DFT results

PBEsol run on perovskite SrTaNO₂ in I4/mcm, (001) biaxial strain, ε = +2.4% finished: lattice constant a = 5.729 Å, lattice parameter c = 8.116 Å, mass per unit volume = 7.844 g/cm³, ⟨dNN⟩ = 2.161 Å, smallest first-neighbour distance of tantalum = 2.029 Å, d_max from Ta to its first coordination shell = 2.052 Å; vs experiment: unstrained SrTaNO2 (tetragonal perovskite, I4/mcm): a = 5.703 Å (powder, X-ray Rietveld refinement)
Tersoff (force field) run on ordered Si₀.₅Ge₀.₅ in P3m1 (remark: without LO-TO splitting) finished: highest Γ-point phonon frequency = 502 cm-1; vs experiment: Si0.5Ge0.5 (diamond-type random alloy, Fd-3m): highest zone-centre phonon = 490 cm⁻¹ (film, 300 K, Raman scattering)
r²SCAN run on cobalt zinc oxide (Co₃Zn₂O₈) in P6₃mc, (0001) biaxial strain, ε = +0.5% finished: net magnetic moment μ = 0.23 μB/atom
r²SCAN run on zinc-blende silicon carbide finished: mass per unit volume = 3.221 g/cm³, ⟨dNN⟩ = 1.886 Å, lattice constant a = 4.356 Å, min. NN distance for Si = 1.886 Å; vs experiment: density = 3.2 g/cm³ (β, powder), a = 4.348 Å (β (sphalerite), 298 K)
PBE+U run on Ba4Fe6ReO16 in C2 finished: maximum site-projected spin moment = 4.190 μ_B
PBE run on ordered InP₀.₂₅As₀.₇₅ in Cm finished: mass per unit volume = 5.156 g/cm³, ⟨dNN⟩ = 2.631 Å, lattice constant a = 14.38 Å, b-axis lattice constant = 4.336 Å, lattice parameter c = 7.504 Å, conventional unit-cell parameter β = 100.1 degrees
TASK run on HgZn5STe5 in P3m1 finished: calculated electronic band gap = 1.00 eV
WC run on GeZrO₄ in P4̄m2 (remark: doubtful) finished: harmonic mean of the directional hole effective masses = 1.511 mₑ
WC run on nickel orthosilicate spinel, ferromagnetic order finished: maximum site-projected spin moment = 1.561 μ_B; vs experiment: Ni2SiO4 (Pnma): ordered moment = 2.03 μB (for Ni, 2 K, neutron powder diffraction)
r²SCAN run on ruthenium palladium nickel germanide (RuPd₂NiGe₂) in P4̄m2, (001) biaxial strain, ε = +0.5% finished: atomic volume = 14.5 Å3/atom
PBE+D3(BJ) run on MoAsI in Pnma, (001) biaxial strain, ε = +1% finished: atomic volume = 22.5 Å3/atom
PBEsol run on ordered NiGe₀.₅Si₀.₅ in Pmc2₁, (001) biaxial strain, ε = -3% finished: mean density of states in a window of roughly ±0.2 eV centred on EF = 0.253 states/eV per atom
MACE-MPA-0 (machine-learned potential) run on copper indium telluride (CuIn₂Te₄) in I4̄ finished: K0 = 22 GPa
RPBE+D3 run on Bi₂Te₂S, two-dimensional structure finished: E_vac − E_VBM = 5.39 eV
PBE run on Mg2SiO4 in Fd-3m finished: atomic volume = 9.6 Å3/atom; vs experiment: volume = 9.36 Å³/atom (diffraction)
PBEsol run on BiSb in P63mc finished: atomic volume = 40.0 Å3/atom
LDA run on vanadium gallium telluride (V₄GaTe₈) in F4̄3m (remark: doubtful: it includes the strain energy of another functional's geometry) finished: ΔHf = -0.23 eV per atom
SCAN run on AuCuSn2 in P3m1 finished: mean density of states in a window of roughly ±0.4 eV centred on EF = 0.316 states/eV per atom
PBE run on AlInGaN3 in I4mm, on the lattice of ScInGaN3 finished: ⟨dNN⟩ = 2.064 Å, average distance from the Al site to its 6 nearest neighbors = 2.206 Å
LDA run on LaAsO4 in I41/amd, at 12 GPa (remark: doubtful) finished: smallest first-neighbour distance of arsenic = 1.682 Å, d_max from As to its first coordination shell = 1.682 Å
PBEsol run on zinc germanium nitride (ZnGeN₂) in R3m (remark: without LO-TO splitting) finished: highest Γ-point phonon frequency = 767 cm-1; vs experiment: ZnGeN2 (Pna21): highest zone-centre phonon = 785.9 cm⁻¹ (single crystal, polarized micro-Raman)
PET-OMAD-S (machine-learned potential) run on 1T-palladium ditelluride, (0001) biaxial strain, ε = -2% (remark: without LO-TO splitting) finished: highest Γ-point phonon frequency = 183 cm-1
PBEsol run on mercury phosphide (Hg₂P₃) in C2/m finished: mass per unit volume = 7.213 g/cm³, ⟨dNN⟩ = 2.389 Å, lattice constant a = 5.682 Å, b-axis lattice constant = 19.38 Å, lattice parameter c = 4.340 Å, conventional unit-cell parameter β = 107.8 degrees
PBE run on ordered MoS₀.₅Se₁.₅ in P3̄m1 finished: calculated Eg^dir = 0.868 eV
PBE run on intermetallic Pd₃AgCu₂Sn₂ in Pm, (001) biaxial strain, ε = +1.6% finished: atomic volume = 16.6 Å3/atom
PBE run on MgGeSi2O7 in C2 finished: harmonic mean of the directional hole effective masses = 2.858 mₑ
PBEsol run on intermetallic HgZn₂Sn in F4̄3m finished: lattice constant a = 6.871 Å, mass per unit volume = 9.216 g/cm³, ⟨dNN⟩ = 2.975 Å, smallest first-neighbour distance of zinc = 2.975 Å, d_max from Zn to its first coordination shell = 2.975 Å
revTPSS run on NiAs-type manganese antimonide in P6₃/mmc, using the MnBi cell parameters finished: mean density of states in a window of roughly ±0.2 eV centred on EF = 0.471 states/eV per atom, spin polarisation in the vicinity of the Fermi level = 6.33 %, maximum site-projected spin moment = 3.562 μ_B; vs experiment: unstrained MnSb (NiAs type, P63/mmc): ordered moment = 3.3 μB (powder, for Mn, 293 K, magnetic form factor extrapolated to zero scattering vector, neutron diffraction)
PBE run on mercurous molybdate (Hg₂MoO₄) in I4/mmm finished: mass per unit volume = 8.716 g/cm³, ⟨dNN⟩ = 2.142 Å, lattice constant a = 3.794 Å, lattice parameter c = 14.85 Å, average distance from the Mo site to its 4 nearest neighbors = 1.897 Å
PBE run on In3Ga2BN6 in P3m1, at 2.5 GPa finished: atomic volume = 12.8 Å3/atom
PBE0 run on wurtzite lithium chloride, +1.6% [0001] uniaxial strain finished: calculated electronic band gap = 8.06 eV; vs experiment: unstrained LiCl (Fm-3m): band gap = 9.4 eV
rigid-ion Morse (force field) run on rutile tin dioxide in P4₂/mnm, -1% [001] uniaxial strain finished: atomic volume = 11.9 Å3/atom; vs experiment: unstrained SnO2 (P42/mnm): volume = 11.97 Å³/atom (diffraction)